{"compound": "InGaN2", "space_group": "P-4m2", "system": "-0.5% biaxial strain in the (001) plane", "method": "DFT-PBEsol", "length of lattice vector a [Å]": 3.320, "cell length c [Å]": 4.810, "calculated density [g/cc]": 6.656, "average nearest-neighbor distance [Å]": 2.011, "shortest N–neighbor distance in the first coordination shell [Å]": 1.970, "longest N bond length in the first coordination shell [Å]": 2.137}
{"compound": "Al5InN6", "space_group": "No. 10", "method": "PET-MAD-S 1.6 (machine-learned potential)", "volume per atom [Å³/atom]": 9.0}
{"compound": "HfSi5N8", "space_group": "No. 166", "method": "DFT-PBEsol", "reciprocal of the direction-averaged inverse hole effective mass [m_e]": 0.614}
{"compound": "ZrSnTe4", "system": "atomically thin sheet, ε = +2.4% along the shortest lattice translation, zero transverse strain", "method": "DFT (LDA)", "average nearest-neighbor distance [Å]": 2.882, "distance between the outermost atomic planes [Å]": 3.510, "shortest Zr–neighbor distance in the first coordination shell [Å]": 2.869, "longest Zr bond length in the first coordination shell [Å]": 2.874}
{"compound": "PbSi5N8", "space_group": "Pm", "method": "PET-MAD-S 1.6 (machine-learned potential)", "remark": "without LO-TO splitting", "highest optical phonon frequency at Γ [cm-1]": 1021}
{"compound": "quaternary Heusler MnCoNiSn", "method": "DFT-r2SCAN", "magnetic moment per atom [Bohr magnetons per atom]": 1.49, "experiment": "saturation moment per atom 1.2 μB (5 K, magnetisation isotherm to 50 kOe)"}
{"compound": "ZrN", "space_group": "No. 194", "system": "uniaxially strained by -3% along [1-100], zero transverse strain", "method": "DFT-PBE", "remark": "doubtful", "average Fermi velocity [10⁵ m/s]": 4.708}
{"compound": "Zn7SSe6", "space_group": "No. 44", "system": "+2.4% uniaxial deformation along [100]", "method": "PET-OMAD-S (machine-learned potential)", "total energy per atom referenced to zero strain [meV atom⁻¹]": 3.033, "stress along the uniaxial loading direction (positive for tension) [GPa]": 1.840}
{"compound": "YVAl6", "space_group": "No. 42", "method": "DFT-r2SCAN", "near-Fermi-level density of states (DOS, window half-width ≈ 0.4 eV) [states/eV per atom]": 0.370}
{"compound": "GePbCSn", "space_group": "P3m1", "system": "+3% biaxial strain in the (0001) plane", "method": "DFT-PBEsol", "length of lattice vector a [Å]": 4.106, "cell length c [Å]": 6.641, "calculated density [g/cc]": 7.030, "average nearest-neighbor distance [Å]": 2.362, "shortest Ge–neighbor distance in the first coordination shell [Å]": 2.596, "longest Ge bond length in the first coordination shell [Å]": 2.736}
{"compound": "VN", "space_group": "No. 129", "system": "at p = 4 GPa", "method": "vdW-DF-cx", "volume per atom [Å³/atom]": 8.5, "experiment": "VN (Fm-3m) at ambient pressure: volume 8.79 Å³/atom (diffraction)"}
{"compound": "CoPtNi2Al4", "space_group": "I4/mmm", "system": "-1% biaxial strain in the (001) plane", "method": "revPBE", "magnetic moment per atom [Bohr magnetons per atom]": 0.13}
{"compound": "Ti6CN5", "space_group": "No. 12", "system": "(100) biaxial strain, ε = +2%", "method": "DFT-r2SCAN", "volume per atom [Å³/atom]": 9.9}
{"compound": "Ag2GaAlS4", "space_group": "No. 39", "method": "DFT-PBEsol", "formation energy per atom [eV atom⁻¹]": -0.59}
{"compound": "Y2TaNbO8", "space_group": "No. 5", "system": "-0.75% uniaxial deformation along [001]", "method": "DFT-HSE06", "calculated band gap Eg [eV]": 5.24}
{"compound": "HfTiVN3", "space_group": "No. 156", "method": "PW91", "volume per atom [Å³/atom]": 10.1}
{"compound": "GaAl3O6", "space_group": "No. 146", "method": "vdW-DF", "formation energy per atom [eV atom⁻¹]": -2.82}
{"compound": "SnZnO2", "space_group": "No. 51", "method": "DFT (LDA)", "remark": "doubtful: the gap is so narrow that the bands may be crossed or inverted", "calculated direct gap Eg,dir [eV]": 0.062}
{"compound": "MgZnO2", "space_group": "No. 115", "system": "sheared by +3% between the [100] and [001] axes", "method": "DFT (LDA)", "total energy per atom referenced to zero strain [meV atom⁻¹]": 2.181, "shear stress τ [GPa]": 2.003}
{"compound": "RbTlTe2", "space_group": "No. 194", "method": "DFT-PBEsol", "volume per atom [Å³/atom]": 36.3}
{"compound": "HfZr2NbO8", "space_group": "Pmm2", "system": "-1.5% uniaxial strain along [100]", "method": "PET-MAD-S 1.6 (machine-learned potential)", "total energy per atom referenced to zero strain [meV atom⁻¹]": 2.151, "stress along the uniaxial loading direction (positive for tension) [GPa]": -4.241}
{"compound": "InAl2AsP2", "space_group": "No. 8", "method": "DFT-PBE", "remark": "doubtful", "effective mass of electrons [m_e]": 0.12}
{"compound": "hexagonal WO3", "space_group": "P6/mmm", "system": "-0.8% uniaxial strain along [0001]", "method": "DFT-PBEsol", "total energy per atom referenced to zero strain [meV atom⁻¹]": 1.977, "stress along the uniaxial loading direction (positive for tension) [GPa]": -4.915}
{"compound": "ScAlN2", "space_group": "P3m1", "system": "+3% biaxial strain in the (0001) plane, other dimensions held", "method": "DFT-PBE", "average nearest-neighbor distance [Å]": 1.987, "shortest Al–neighbor distance in the first coordination shell [Å]": 1.914, "longest Al bond length in the first coordination shell [Å]": 2.047}
{"compound": "GaH2F", "space_group": "No. 123", "method": "PW91", "volume per atom [Å³/atom]": 12.0}
{"compound": "Zn2STe", "space_group": "P3m1", "system": "at 1.5 GPa", "method": "Stillinger-Weber (force field)", "volume per atom [Å³/atom]": 23.9}
{"compound": "tetragonal perovskite PbVO3", "method": "DFT-PBE", "magnetic moment per atom [Bohr magnetons per atom]": 0.20}
{"compound": "CuFeSe2", "space_group": "No. 166", "system": "C2/m starting geometry", "method": "DFT-r2SCAN", "remark": "doubtful: it includes the strain energy of another functional's geometry", "relative energy vs. the R-3m polymorph [meV atom⁻¹]": 0.10}
{"compound": "YAlN2", "space_group": "No. 156", "method": "DFT-PBEsol", "volume per atom [Å³/atom]": 14.1}
{"compound": "NbSn3S8", "space_group": "P-6m2", "system": "on the lattice of NbMo3S8", "method": "PBE+D3(BJ)", "average nearest-neighbor distance [Å]": 2.494, "⟨d⟩ from the Sn site to its 6 NNs [Å]": 2.515}
{"compound": "YNbO4", "space_group": "No. 65", "method": "DFT-PBE", "formation energy per atom [eV atom⁻¹]": -3.05}
{"compound": "B4AlSbAs4", "space_group": "No. 8", "system": "sheared by +4.5% between the [010] and [001] axes", "method": "DFT-PBE", "reciprocal of the direction-averaged inverse hole effective mass [m_e]": 0.246, "total energy per atom referenced to zero strain [meV atom⁻¹]": 10.44, "shear stress τ [GPa]": 4.479}